Computed values

* BeCdPb2Bi4 (space group I-4): PET-OMat-S (machine-learned potential) (remark: without LO-TO splitting) top zone-centre optical mode 407 1/cm
* RbK2InCl4 (space group P2/m): PET-OMat-S (machine-learned potential) (remark: without LO-TO splitting) top zone-centre optical mode 142 1/cm
* HfTa2CN2 (space group I4mm): MACE-MPA-0 (machine-learned potential) (remark: without LO-TO splitting) top zone-centre optical mode 606 1/cm
* MgRuSn (space group Pmmm): DFT (PBEsol) (remark: without LO-TO splitting) top zone-centre optical mode 299 1/cm
* CaV2O6 (space group C2/m), +0.5% uniaxial strain along [001]: DFT (PBEsol) (remark: without LO-TO splitting) top zone-centre optical mode 996 1/cm [experiment: unstrained CaV2O6 (C2/m): highest zone-centre phonon = 958 cm⁻¹ (powder, Raman spectroscopy)]
* epsilon-FeSi-type NiSi: DFT-LDA (remark: without LO-TO splitting) top zone-centre optical mode 397 1/cm [experiment: NiSi (Pnma): highest zone-centre phonon = 398 cm⁻¹ (film, Raman scattering at room temperature)]
* Rb4AlGa3Si2Ge2 (space group Imm2), +2.4% uniaxial strain along [001], other dimensions held: r2SCAN meta-GGA (remark: without LO-TO splitting) top zone-centre optical mode 419 1/cm
* PbS2 (space group P42/mnm): DFT (PBEsol) (remark: without LO-TO splitting) top zone-centre optical mode 299 1/cm
* NbSi4C5 (space group I-4): GFN1-xTB (tight binding) (remark: without LO-TO splitting) top zone-centre optical mode 717 1/cm
* VNi (space group Cmmm): SevenNet-l3i5 (machine-learned potential) (remark: without LO-TO splitting) top zone-centre optical mode 304 1/cm
* LaPt2Ge2 (space group I4/mmm), on the lattice of LaFe2Ge2: r2SCAN meta-GGA (remark: without LO-TO splitting) top zone-centre optical mode 298 1/cm
* ZrTiO4Br4 (space group C2): MACE-MPA-0+D3(BJ) (machine-learned potential) (remark: without LO-TO splitting) top zone-centre optical mode 892 1/cm